Computed values

Crystal  Symmetry  Theory  Atomic volume [Å^3/atom]  measured
Sb2O5  C2/c  DFT-r2SCAN  12  volume = 11.37 Å³/atom (diffraction)
InAgF6  R-3  r2SCAN+rVV10  13  -
half-Heusler BiNiZr  -  DFT-r2SCAN  20  -
CoPt  C2/m  DFT-r2SCAN  13  CoPt (P4/mmm): volume = 13.34 Å³/atom (diffraction)
HgMoO4  C2/c  DFT-r2SCAN  14  volume = 13.58 Å³/atom (diffraction)
Co3GdB2  P6/mmm  DFT-r2SCAN  11  volume = 11.29 Å³/atom (diffraction)
La2NSe  P4/nmm  DFT-r2SCAN  25  -
RhNdO3  P2_1/m  r2SCAN+rVV10  12  RhNdO3 (Pnma): volume = 12.01 Å³/atom (294 K, diffraction)
TaNaSe2  P6_3/mmc  DFT-r2SCAN  20  -
AlAcBa2O5  I4/mcm  DFT-HSE06  16  -
NaZnP  P63/mmc  DFT-r2SCAN  20  -
La2AlRhO6  Pmc21  DFT-r2SCAN  12  -
Pd11Ba8  R-3m  DFT-r2SCAN  27  -
Cu4Bi3O4S4  I4/mmm  r2SCAN+rVV10  17  -
PtPm30CaN30  R-3  DFT-r2SCAN  17  -
MnMgO3  C2/m  DFT-HSE06  10  -
Sn2InSe2Br  P2_1/m  r2SCAN+rVV10  28  -
K3Er2P3O12  C2/c  DFT-r2SCAN  15  -
Co7Ge2Si16  R-3m  DFT-r2SCAN  14  -
TcRe3C2  Pmn2_1  DFT-r2SCAN  11  -
Ge3Sb4O12  I-43d  DFT-r2SCAN  15  -
Ta8SeS  C2/m  DFT-r2SCAN  18  -
V6RhCrMg4O16  R-3m  DFT-r2SCAN  11  -
V2TiZnO8  C2/m  DFT-HSE06  12  -
Zr3Hf5As2N8Te2  P3m1  DFT-r2SCAN  16  -
Na6SiO8  P2_1/m  DFT-r2SCAN  14  -
NiAsS  P2_13  DFT-r2SCAN  15  volume = 15.34 Å³/atom (diffraction)
Al26TmB54  P6/mmm  DFT-r2SCAN  9  -
Zn3Te4  C2/c  r2SCAN+rVV10  29  -
Ga15CuNi16  Fm-3m  DFT-r2SCAN  12  -
Ca2BaP2  P-3m1  LAK  31  -
Cs3Li2MgPSeS  Pmn21  rev-vdW-DF2  28  -